C$_{6}$H$_{9}$Cl$_{3}$N$_{2}$O$_{5}$Sn [No. 2] was studied in HSE06, where its calculated VBM–CBM gap equals 4.08 eV.
Y$_{4}$ON$_{3}$ [No. 221] was studied in r2SCAN, where its reflectance (λ = 450 nm) equals 16 %, its reflectance (λ = 550 nm) equals 7 %, its reflectance (λ = 633 nm) equals 3 % and its reflectance (λ = 650 nm) equals 8 %.
Within r2SCAN+U, dicalcium manganate [No. 139] is found to have a B/G of 1.60, a longitudinal elastic wave velocity (v$_{l}$) of 8.41 km s⁻¹, a shear wave velocity of 4.91 km s⁻¹, a Debye velocity of 5.44 km s⁻¹, a θ$_{Debye}$ of 718 K and a κ$_{ph}$,min of 2.0 W/(m·K).
Ce$_{3}$Ni$_{4}$Si$_{4}$ [No. 71] was studied in r2SCAN, where its average QTAIM atomic volume of Ce equals 19.5 Å³, its average QTAIM atomic volume of Ni equals 15.3 Å³ and its average QTAIM atomic volume of Si equals 17.3 Å³.
Zr$_{2}$VGa$_{2}$ [No. 127] was studied in r2SCAN, where its magnitude of the V quadrupole coupling constant equals 3.12 MHz, its maximum vanadium nuclear quadrupole resonance (NQR) frequency equals 0.669 MHz, its EFG tensor eigenvalue V$_{zz}$ for Ga equals -2.11 ×10²¹ V/m², its Ga-site field-gradient asymmetry parameter equals 0.74, its magnitude of the Ga quadrupole coupling constant equals 8.71 MHz and its maximum gallium nuclear quadrupole resonance (NQR) frequency equals 4.74 MHz.
Sc$_{5}$TiGa$_{6}$ [No. 12] was studied in r2SCAN, where its DOS at the Fermi level equals 0.47 per eV per atom.
Zr(HPO3)2 [P-3] was studied in r2SCAN+rVV10, where its EFG tensor eigenvalue V$_{zz}$ for Zr equals 3.22 ×10²¹ V/m², its Zr-site field-gradient asymmetry parameter equals 0.00, its magnitude of the Zr quadrupole coupling constant equals 13.7 MHz, its maximum zirconium nuclear quadrupole resonance (NQR) frequency equals 4.11 MHz, its EFG tensor eigenvalue V$_{zz}$ for H equals 1.73 ×10²¹ V/m² and its H-site field-gradient asymmetry parameter equals 0.00.
Within r2SCAN, LaAg$_{2}$Si$_{2}$ [No. 139] is found to have a stiffness matrix element C$_{11}$ of 166 GPa, a stiffness matrix element C$_{12}$ of 52.5 GPa, a stiffness matrix element C$_{13}$ of 69.3 GPa, a stiffness matrix element C$_{33}$ of 162 GPa, a stiffness matrix element C$_{44}$ of 75.1 GPa and a stiffness matrix element C$_{66}$ of 50.5 GPa.
RbNa2SbBr6 [R3] was studied in r2SCAN+rVV10, where its conduction-band density-of-states effective mass equals 9.1 m_e, its 300 K effective density of conduction-band states N$_{C}$ equals 6.9e+20 cm⁻³, its E$_{CB2}$ − E$_{CB1}$ equals 0.03 eV, its effective mass of holes equals 10 m_e, its density-of-states mass m$_{d}$* for holes equals 15 m_e and its effective density of states for holes at T = 300 K equals 1.4e+21 cm⁻³.
Hf$_{2}$Ni$_{3}$AgAl$_{2}$ [No. 156] was studied in r2SCAN, where its ε$_{2}$^inter(3 eV) equals 16 and its ε$_{2}$^inter(5 eV) equals 9.7.
Zr$_{2}$Ni$_{7}$ [No. 12] was studied in r2SCAN, where its stiffness matrix element C$_{44}$ equals 78.9 GPa, its stiffness matrix element C$_{55}$ equals 61.8 GPa, its stiffness matrix element C$_{66}$ equals 83.5 GPa, its stiffness matrix element C$_{15}$ equals -16.1 GPa, its stiffness matrix element C$_{25}$ equals 26.3 GPa and its stiffness matrix element C$_{35}$ equals -3.5 GPa.
Within r2SCAN, Nd4MgIr [F-43m] (remark: 4f levels left out) is found to have a calculated band gap with SOC of 0.00 eV.
Within r2SCAN, RbBaBr3 [Pnma] is found to have a r2SCAN band gap without spin-orbit coupling of 4.94 eV.
Sr$_{2}$PdAuP$_{2}$ [No. 187] was studied in r2SCAN, where its CIELAB lightness L* equals 68, its color coordinate a* equals -8, its b* value equals -2 and its CIE 1976 a,b chroma equals 8.
In the lab, Zr2Co (I4/mcm) shows a formation enthalpy of -79.3 kJ/mol (by direct synthesis calorimetry). Zr$_{2}$Co [No. 62] was studied in r2SCAN, where its formation energy per atom equals -0.17 eV atom⁻¹.
Within r2SCAN, Ag$_{5}$ScF$_{8}$ [No. 82] is found to have an Ag 4d electron count per atom (filled states) of 9.9, a barycentre of the filled part of the Ag 4d band referenced to the valence band edge E$_{v}$ of -1.37 eV, a Sc 3d electron count per atom (filled states) of 1.0, a barycentre of the filled part of the Sc 3d band referenced to the valence band edge E$_{v}$ of -4.57 eV, a F 2p electron count per atom (filled states) of 5.7 and a barycentre of the filled part of the F 2p band referenced to the valence band edge E$_{v}$ of -3.91 eV.
Li$_{2}$TlHgF$_{8}$ [No. 119] was studied in r2SCAN, where its maximum sphere-projected spin moment equals 0.32 Bohr magnetons.
Within HSE06, CsTlSnSe2 [C2/m] is found to have a calculated E$_{g}$ (direct) of 1.50 eV, a calculated band gap with SOC of 1.12 eV and a calculated smallest same-k valence-to-conduction gap with SOC of 1.44 eV.
Within r2SCAN, HfFeIrAl [No. 216] is found to have a Hf 5d electron count per atom (filled states) of 3.1, a barycentre of the filled part of the Hf 5d band referenced to the valence band edge E$_{v}$ of -3.19 eV, a Fe 3d electron count per atom (filled states) of 7.0, a barycentre of the filled part of the Fe 3d band referenced to the valence band edge E$_{v}$ of -1.37 eV, an Ir 5d electron count per atom (filled states) of 8.0 and a barycentre of the filled part of the Ir 5d band referenced to the valence band edge E$_{v}$ of -3.59 eV.
Rb3Ti3P7S25 [P63] was studied in r2SCAN+rVV10, where its shear modulus equals 6.5 GPa, its Young modulus equals 17.2 GPa, its Poisson's ratio σ equals 0.32, its density ρ equals 2.38 g/cc, its bulk modulus of elasticity equals 15.4 GPa and its universal anisotropy index (5G_V/G$_{R}$ + K$_{V}$/K$_{R}$ − 6) equals 0.51.
Within r2SCAN with spin–orbit coupling, Ba$_{5}$Si$_{2}$N$_{6}$ [No. 15] is found to have a spin-splitting energy ΔE (VB) of 0.00 meV, a spin-splitting parameter α of the valence band of 0.00 eV Å, a spin splitting of the conduction band of 0.00 meV and a conduction band spin splitting parameter α$_{c}$ of 0.00 eV Å.
Within r2SCAN, LaPdGa$_{3}$ [No. 63] is found to have a Ga 4s electron count per atom (filled states) of 1.1, a normalized first moment of the occupied Ga 4s projected density of states about E$_{F}$ of -6.52 eV, a Ga 4p electron count per atom (filled states) of 2.0 and a normalized first moment of the occupied Ga 4p projected density of states about E$_{F}$ of -3.18 eV.
Within r2SCAN+rVV10, the 121Sb Mössbauer spectrum of Sb2O3 [C2/m] is found to have a mean isomer shift δ with respect to InSb of -2.94 mm/s.
Within r2SCAN+rVV10, C$_{14}$H$_{18}$N$_{2}$O$_{5}$Zn [No. 15] is found to have a stiffness matrix element C$_{44}$ of 10.3 GPa, a stiffness matrix element C$_{55}$ of 15.4 GPa, a stiffness matrix element C$_{66}$ of 14.3 GPa, a stiffness matrix element C$_{15}$ of 9.1 GPa, a stiffness matrix element C$_{25}$ of 0.7 GPa and a stiffness matrix element C$_{35}$ of -7.8 GPa.
YSc2Mg [P4mm] was studied in r2SCAN, where its spectral position of the reflectivity minimum equals 670 nm and its dip reflectivity R$_{dip}$ equals 50 %.
Within HSE06, RbBiTe$_{2}$ [No. 166] is found to have a calculated VBM–CBM gap of 1.60 eV.
Within r2SCAN, Fr$_{2}$NiH$_{6}$ [No. 225] is found to have an average volume per atom of 20.0 Å³/atom.
Sc5Co2Ir [I4/mcm] was studied in r2SCAN, where its partial DOS of Sc 3d states at E$_{F}$ per eV and Sc atom equals 0.60, its partial DOS of Co 3d states at E$_{F}$ per eV and Co atom equals 0.52 and its partial DOS of Ir 5d states at E$_{F}$ per eV and Ir atom equals 0.11.
La$_{8}$Pd$_{5}$Au [No. 82] was studied in r2SCAN, where its ħω_p equals 1.57 eV, its Fermi-surface rms average of v$_{F}$ equals 1.61 ×10⁵ m/s, its electrical resistivity times electron MFP equals 36.2 ×10⁻¹⁶ Ω m², its ħω_p,min equals 1.56 eV, its maximum Drude plasma frequency equals 1.57 eV and its ρ$_{0λ}$ along the best axis equals 35.4 ×10⁻¹⁶ Ω m².
Within r2SCAN+U shifted to the HSE06 gap, ZnMn$_{3}$O(PO$_{4}$)$_{3}$ [No. 11] is found to have a calculated energy difference ΔE (absorption onset minus band gap) of 0.13 eV, a threshold energy for direct absorption of 10 per micrometer of 2.71 eV, an α$_{direct}$ at λ = 589 nm of 0.00 per μm and an ideal solar conversion efficiency of a 0.5 micron thick PV cell without phonon-assisted absorption of 10.5 %.
Within r2SCAN+rVV10, C$_{18}$H$_{17}$ClFNOS [No. 4] is found to have a formation energy per atom of -0.14 eV atom⁻¹.
Within r2SCAN, Sr$_{8}$Fe$_{3}$N$_{8}$ [No. 12] is found to have a NN Fe–N separation of 1.72 Å and a NN Sr–N separation of 2.50 Å.